Hf2Zr5N7 in #12, -1.2% biaxial strain in the (010) plane by PBE => mean atomic volume 12 Å³/atom
Ba2PbZr3O9 in #123 by SevenNet-0 (machine-learned potential) => bulk modulus 154 GPa
CdPbO3 in Pm-3m by MACE-MPA-0 (machine-learned potential) => E_f -0.6 eV per atom
dirubidium trisulfide (Rb2S3) in #36 by r2SCAN => mean atomic volume 31 Å³/atom; vs measured: volume = 30.28 Å³/atom (diffraction)